DFT results

formula & space group & system & theory & remark & result & expt. \\
\hline
tetragonal ScLaTe & P4/nmm, #129 & - & MACE-MPA-0 (machine-learned potential) & - & volume per atom 27.8 A^3/atom & - \\
orthorhombic Sn$_2$Cu$_3$Au$_3$ & Amm2, #38 & neutral Au$_{\mathrm{Cu}}$ (11-fold site), 32-atom cell & DFT (LDA) & - & average outward displacement of the defect's nearest neighbors 0.076 Å; largest host-atom relaxation distance 0.369 Å & - \\
rhombohedral Al$_2$AgNi & R3m, #160 & - & MACE-MPA-0 (machine-learned potential) & - & formation energy per atom -0.08 eV per atom & - \\
Ta2Nb2CN3 & C2/m & (010) surface, 7.5 Å film & DFT-PBEsol & - & surface energy 3.18 J/m2 & - \\
monoclinic TiHf$_3$Se$_8$ & C2/m, #12 & sheet, 1 layer & PBE+D3(BJ) & doubtful: the cell's symmetry or starting geometry may have kept it from a lower structure & mean nearest-neighbour distance 2.623 Å & - \\
calcite-type GaBO$_3$ & - & neutral B$_{\mathrm{Ga}}$, 40-atom cell, from the pure elements & PET-OMat-S (machine-learned potential) & - & defect formation energy 1.28 eV & - \\
trigonal ZnCd$_2$Te$_3$ & P3m1, #156 & - & PW91 & - & theoretical smallest direct gap 0.783 eV & - \\
monoclinic AlGa$_3$N$_2$P$_2$ & Cm, #8 & (0 1 0) slab, 3.5 Å film & HSE06@PBE & - & E$_{vac}$ − E$_{VBM}$ 6.42 eV & - \\
B2 AlRh & Pm$\bar{3}$m, #221 & - & PET-MAD-S 1.6 (machine-learned potential) & - & G$_H$ 107.7 GPa; E$_{Hill}$ 267.6 GPa; C$_{11}$ 305.3 GPa; C$_{12}$ 107.9 GPa; C$_{44}$ 114.1 GPa; ν$_{VRH}$ 0.243 & - \\
orthorhombic GeSi$_5$ & Imm2, #44 & (1 0 0) slab, 7.8 Å film, hydrogen-capped & DFT-r2SCAN & - & electron affinity χ 3.42 eV & - \\
orthorhombic CuCoCr & Imm2, #44 & (1 0 0) slab, 3.7 Å film & DFT-PBEsol & doubtful & vacuum work function 4.44 eV & - \\
orthorhombic Al$_4$WTi & Amm2, #38 & (0 1 0) slab, 5.7 Å film & DFT-PBEsol & - & surface energy 1.95 J/m2 & - \\
orthorhombic SnHfO$_4$ & Pmma, #51 & - & DFT-PBE & - & volume per atom 30.0 A^3/atom & - \\
orthorhombic W$_2$VGe$_2$Si$_4$ & Fmmm, #69 & - & PET-MAD-S 1.6 (machine-learned potential) & - & formation energy per atom -0.20 eV per atom & - \\
monoclinic Pt$_2$HfSSe$_5$ & Cm, #8 & sheet, 1 layer & vdW-DF-C09 & doubtful & electron affinity χ 4.89 eV & - \\
monoclinic GeSiP$_2$ & Cm, #8 & - & DFT-PBEsol & - & electronic density of states near the Fermi level (within about 0.2 eV) 0.194 states/eV per atom; mean Fermi velocity ⟨v$_F$⟩ 13.10 10⁵ m/s; G$_H$ 64.44 GPa; E$_{Hill}$ 158.5 GPa & - \\
monoclinic SnGe$_2$SeTe$_2$ & Cm, #8 & - & DFT-PBE & doubtful: the gap is so narrow that the bands may be inverted & m$_e$* 0.16 m_0 & - \\
rock-salt BaS & Fm$\bar{3}$m, #225 & neutral V$_{\mathrm{S}}$, 32-atom cell & DFT-r2SCAN & doubtful: the moment doesn't fit the electron count, so bands are partly filled on this k-mesh & total spin magnetic moment of the cell 0.756 Bohr magnetons; highest spin moment of any atom 0.011 Bohr magnetons & - \\
ZrSn2Se3S3 & - & sheet & WC & doubtful & E$_{vac}$ − E$_{VBM}$ 6.23 eV & - \\
trigonal Ti$_2$CN & P$\bar{3}$m1, #164 & (10$\bar{1}$0) slab, 7.8 Å film & AM05 & doubtful: it includes the strain energy of another functional's geometry & surface energy 2.71 J/m2 & - \\
PtNiGeSi & P21 & - & DFT-PBE & - & volume per atom 14.4 A^3/atom & - \\
Ga2AlP2Sb & P3m1 & (11-20) surface, 8.1 Å film & DFT-HSE06 & - & theoretical smallest direct gap 1.945 eV & - \\
tetragonal SnGeO$_4$ & P$\bar{4}$2$_1$m, #113 & (1 0 0) slab, 6.9 Å film & DFT-r2SCAN & - & electron affinity χ 6.13 eV & - \\
rhombohedral CuTa & R$\bar{3}$m, #166 & (10$\bar{1}$0) slab, 4.8 Å film & DFT-PBE & - & mean nearest-neighbour distance 2.614 Å; film thickness (nucleus to nucleus) 4.010 Å; minimum distance between any two atoms 2.571 Å & - \\
diamond (C) & - & - & DFT-PBE & - & volume per atom 5.7 A^3/atom & volume 5.67 Å³/atom (303 K, diffraction) \\
tetragonal AlCo$_3$Fe$_2$ & P4/mmm, #123 & - & PET-OMat-S (machine-learned potential) & without LO-TO splitting & highest phonon wavenumber at q = 0 (without LO–TO splitting) 341 cm-1 & - \\
tetragonal WGeSi & I4mm, #107 & (1 1 0) slab, 9.2 Å film & vdW-DF & - & theoretical band gap 0.00 eV & - \\
3R-CaSi2 & R-3m & neutral Si vacancy, 48-atom cell & PBE+D3(BJ) & doubtful: the average over energy may be far from the value at the Fermi level itself, and can even change the other way & electronic density of states near the Fermi level (within about 0.4 eV) 0.276 states/eV per atom & - \\
Mo2SeS3 & Cm & sheet, 2 layers & PBE+D3(BJ) & - & mean nearest-neighbour distance 2.420 Å; distance between the outermost atomic planes 9.624 Å; mean interlayer distance 6.160 Å & - \\
ZrWSe2Te2 & P3m1 & Ga substituting for Zr, 1 in 4 & rev-vdW-DF2 & - & average bond length at the dopant site (6 nearest neighbors) 2.767 Å; volumetric strain based on volume per atom 1.275 % & - \\
SnGeSiC & Pmn21 & - & DFT (LDA) & - & electronic density of states near the Fermi level (within about 0.4 eV) 0.295 states/eV per atom & - \\
monoclinic TiZrSiGe & P2$_1$/m, #11 & - & PET-OMat-S (machine-learned potential) & - & formation energy per atom -0.76 eV per atom & - \\